Computed values

| crystal | space group | system | theory | remark | average volume per atom [Å³ per atom] | experiment |
|---|---|---|---|---|---|---|
| LuScAl₂O₆ | P4/mmm, tetragonal | under an applied pressure of 2.5 GPa | MACE-MPA-0 (machine-learned potential) | - | 9.6 | - |
| Eu2YGe3Si2 | Fdd2 | - | PBE+U | - | 23.6 | - |
| cesium hexafluoroantimonate | R-3, rhombohedral | - | MACE-MPA-0 (machine-learned potential) | doubtful | 20.8 | volume 18.62 Å³/atom (diffraction) |
| CsCl-type CsAu | Pm-3m | at 6 GPa | PET-OMAD-S+D3(BJ) (machine-learned potential) | - | 27.0 | CsAu (Pm-3m) at ambient pressure: volume 38.71 Å³/atom (diffraction) |
| AgPd₃Zn₄ | R-3m, rhombohedral | under an applied pressure of 4 GPa | PET-OMat-S (machine-learned potential) | - | 14.8 | - |
| TaAs | I41md | - | PBEsol | - | 17.1 | - |
| VRuO₄ | Cmmm, orthorhombic | +2.4% [001] uniaxial strain | PBE | - | 10.3 | - |
| tungsten mononitride | P6₃mc, hexagonal | - | MACE-MPA-0 (machine-learned potential) | - | 12.0 | WN (P-6m2): volume 10.23 Å³/atom (diffraction) |
| WMo₂S₄Se₂ | P3m1, trigonal | +1.5% [1-100] uniaxial strain | rev-vdW-DF2 | - | 18.8 | - |
| RuCuAl₂ | P4/mmm, tetragonal | - | LDA | - | 12.8 | - |
| Hf₄Al₂CN | P-3m1, trigonal | - | PET-MAD-S 1.6 (machine-learned potential) | - | 16.0 | - |
| LuRu₃C | Pm-3m, cubic | +1.2% (110) biaxial strain | PBEsol | - | 13.8 | - |